Computed values

AuH₂K in Immm, #71 by DFT (r2SCAN) → formation energy -0.13 eV/atom
NaSbTe₂ in R-3m, #166 by PET-OMat-S (machine-learned potential) → formation energy -0.46 eV/atom
Cd₂Se₃Zn in I2₁2₁2₁, #24 by PET-OMat-S (machine-learned potential) → formation energy -0.52 eV/atom
AuRhF4 in Cmmm by rVV10 → formation energy -1.16 eV/atom
Br₃Cs₄I in Cmmm, #65 by DFT (r2SCAN) → formation energy -2.06 eV/atom
GeTa₂ in I4/mcm, #140 by DFT (LDA) → formation energy -0.33 eV/atom
P₄Se₃Ta₄Te in C2, #5 by PET-MAD-S 1.6 (machine-learned potential) → formation energy -0.69 eV/atom
In₃Pd₂ in P-3m1, #164 by MACE-MPA-0 (machine-learned potential) → formation energy -0.48 eV/atom [experiment: formation enthalpy = -285 kJ/mol (300 K, high-temperature direct drop calorimetry)]